Calculated properties

crystal & symmetry & experimental value & theory & remark & result \\
\hline
CuSc$_{2}$Ti$_{5}$O$_{14}$ & No. 2 & - & r2SCAN+U & the magnetic order is undecided & maximum atomic magnetic moment μ$_{max}$ 0.62 Bohr magnetons; volume magnetization μ$_{0M}$ 0.05 T; energy advantage of parallel spin alignment over the best alternative arrangement 0.0 meV per magnetic atom \\
zirconium (Zr) & No. 140 & - & DFT (r2SCAN) & - & maximum atomic magnetic moment μ$_{max}$ 0.32 Bohr magnetons; volume magnetization μ$_{0M}$ 0.00 T; magnitude of the spin polarization at the Fermi level 0.00 %; energy advantage of parallel spin alignment over the best alternative arrangement -13 meV per magnetic atom \\
CeUSb$_{2}$ & No. 123 & - & DFT (r2SCAN) & the magnetic order is undecided & maximum atomic magnetic moment μ$_{max}$ 2.68 Bohr magnetons; volume magnetization μ$_{0M}$ 0.35 T; magnitude of the spin polarization at the Fermi level 93 % \\
Ti3In2N & R3m & - & DFT (r2SCAN) & the magnetic order is undecided & maximum atomic magnetic moment μ$_{max}$ 0.59 Bohr magnetons; volume magnetization μ$_{0M}$ 0.00 T; magnitude of the spin polarization at the Fermi level 0.00 %; energy advantage of parallel spin alignment over the best alternative arrangement -4 meV per magnetic atom \\
Rh$_{2}$FeIn & No. 225 & - & DFT (r2SCAN) & - & maximum atomic magnetic moment μ$_{max}$ 3.49 Bohr magnetons; volume magnetization μ$_{0M}$ 0.88 T; magnitude of the spin polarization at the Fermi level 62 %; energy advantage of parallel spin alignment over the best alternative arrangement 111 meV per magnetic atom \\
Mn$_{2}$Ge & No. 194 & - & DFT (r2SCAN) & - & maximum atomic magnetic moment μ$_{max}$ 3.69 Bohr magnetons; volume magnetization μ$_{0M}$ 0.00 T; magnitude of the spin polarization at the Fermi level 0.00 %; energy advantage of parallel spin alignment over the best alternative arrangement -58 meV per magnetic atom \\
Nb$_{5}$MoSb$_{4}$Te$_{10}$ & No. 42 & - & r2SCAN+rVV10 & the magnetic order is undecided & maximum atomic magnetic moment μ$_{max}$ 0.69 Bohr magnetons; volume magnetization μ$_{0M}$ 0.02 T; magnitude of the spin polarization at the Fermi level 70 %; energy advantage of parallel spin alignment over the best alternative arrangement 2 meV per magnetic atom \\
Ag8CrV7F48 & C2/m & - & DFT (r2SCAN) & the magnetic order is undecided & maximum atomic magnetic moment μ$_{max}$ 1.40 Bohr magnetons; volume magnetization μ$_{0M}$ 0.01 T; energy advantage of parallel spin alignment over the best alternative arrangement 0.0 meV per magnetic atom \\
W$_{2}$CoGa & No. 129 & - & DFT (r2SCAN) & the magnetic order is undecided & maximum atomic magnetic moment μ$_{max}$ 1.72 Bohr magnetons; volume magnetization μ$_{0M}$ 0.44 T; magnitude of the spin polarization at the Fermi level 57 %; energy advantage of parallel spin alignment over the best alternative arrangement 4 meV per magnetic atom \\
CeFeGe$_{2}$ & No. 2 & - & DFT (r2SCAN) & - & maximum atomic magnetic moment μ$_{max}$ 2.28 Bohr magnetons; volume magnetization μ$_{0M}$ 0.00 T; magnitude of the spin polarization at the Fermi level 0.00 % \\
TiVO$_{4}$ & No. 12 & - & r2SCAN+U+rVV10 & the magnetic order is undecided & maximum atomic magnetic moment μ$_{max}$ 0.79 Bohr magnetons; volume magnetization μ$_{0M}$ 0.17 T; energy advantage of parallel spin alignment over the best alternative arrangement 0.0 meV per magnetic atom \\
Fe$_{2}$WAl & No. 225 & - & DFT (r2SCAN) & - & maximum atomic magnetic moment μ$_{max}$ 1.86 Bohr magnetons; volume magnetization μ$_{0M}$ 0.00 T; magnitude of the spin polarization at the Fermi level 0.00 %; energy advantage of parallel spin alignment over the best alternative arrangement -180 meV per magnetic atom \\
ScZr$_{4}$ZnSb$_{2}$ & No. 140 & - & r2SCAN+rVV10 & - & maximum atomic magnetic moment μ$_{max}$ 0.22 Bohr magnetons; volume magnetization μ$_{0M}$ 0.00 T; magnitude of the spin polarization at the Fermi level 0.00 %; energy advantage of parallel spin alignment over the best alternative arrangement -4 meV per magnetic atom \\
NaCl-type chromium monocarbide & - & - & DFT (r2SCAN) & - & maximum atomic magnetic moment μ$_{max}$ 1.92 Bohr magnetons; volume magnetization μ$_{0M}$ 1.24 T; magnitude of the spin polarization at the Fermi level 71 %; energy advantage of parallel spin alignment over the best alternative arrangement 42 meV per magnetic atom \\
spinel CuCr$_{2}$Se$_{4}$ & - & ordered moment 2.8079 μB (spinel, for Cr, 4.2 K, B site), saturation moment per atom 0.68 μB (5 K, magnetometry) & DFT (r2SCAN) & - & maximum atomic magnetic moment μ$_{max}$ 2.86 Bohr magnetons; volume magnetization μ$_{0M}$ 0.44 T; magnitude of the spin polarization at the Fermi level 52 %; energy advantage of parallel spin alignment over the best alternative arrangement 38 meV per magnetic atom \\
Gd$_{4}$InAl$_{3}$Ta$_{2}$O$_{16}$ & No. 4 & - & r2SCAN+rVV10 & the magnetic order is undecided & maximum atomic magnetic moment μ$_{max}$ 6.86 Bohr magnetons; volume magnetization μ$_{0M}$ 0.00 T; energy advantage of parallel spin alignment over the best alternative arrangement -2 meV per magnetic atom \\
K$_{2}$Nb$_{5}$O$_{8}$ & No. 99 & - & DFT (r2SCAN) & the magnetic order is undecided & maximum atomic magnetic moment μ$_{max}$ 0.14 Bohr magnetons; volume magnetization μ$_{0M}$ 0.05 T; magnitude of the spin polarization at the Fermi level 19 % \\
CoNi3Pt2 & C2/m & - & DFT (r2SCAN) & - & maximum atomic magnetic moment μ$_{max}$ 2.07 Bohr magnetons; volume magnetization μ$_{0M}$ 0.78 T; magnitude of the spin polarization at the Fermi level 64 %; energy advantage of parallel spin alignment over the best alternative arrangement 31 meV per magnetic atom \\
Ba8Y4Cu12O25 & Cmmm & YBa2Cu3O6.25 (alloy, P4/mmm): ordered moment 0.45 μB (single crystal, for Cu, in the basal plane, plane Cu2 site, saturation value, neutron diffraction) & DFT (r2SCAN) & - & maximum atomic magnetic moment μ$_{max}$ 0.50 Bohr magnetons; volume magnetization μ$_{0M}$ 0.00 T; magnitude of the spin polarization at the Fermi level 0.00 % \\
Co3NiCu8 & P-3m1 & - & DFT (r2SCAN) & - & maximum atomic magnetic moment μ$_{max}$ 1.98 Bohr magnetons; volume magnetization μ$_{0M}$ 0.00 T; magnitude of the spin polarization at the Fermi level 0.00 %; energy advantage of parallel spin alignment over the best alternative arrangement -16 meV per magnetic atom \\
Sc2C & R-3m & - & r2SCAN+D4 & the magnetic order is undecided & maximum atomic magnetic moment μ$_{max}$ 0.02 Bohr magnetons; volume magnetization μ$_{0M}$ 0.04 T; magnitude of the spin polarization at the Fermi level 38 % \\
NiPt2Zn & P4/mmm & - & DFT (r2SCAN) & - & maximum atomic magnetic moment μ$_{max}$ 0.90 Bohr magnetons; volume magnetization μ$_{0M}$ 0.26 T; magnitude of the spin polarization at the Fermi level 38 %; energy advantage of parallel spin alignment over the best alternative arrangement 6 meV per magnetic atom \\
LuV$_{6}$S$_{8}$ & No. 164 & - & DFT (r2SCAN) & the magnetic order is undecided & maximum atomic magnetic moment μ$_{max}$ 2.23 Bohr magnetons; volume magnetization μ$_{0M}$ 0.22 T; energy advantage of parallel spin alignment over the best alternative arrangement -169 meV per magnetic atom \\
LiCrSiO$_{4}$ & No. 74 & - & r2SCAN+U & - & maximum atomic magnetic moment μ$_{max}$ 2.42 Bohr magnetons; volume magnetization μ$_{0M}$ 0.00 T; energy advantage of parallel spin alignment over the best alternative arrangement -15.8 meV per magnetic atom \\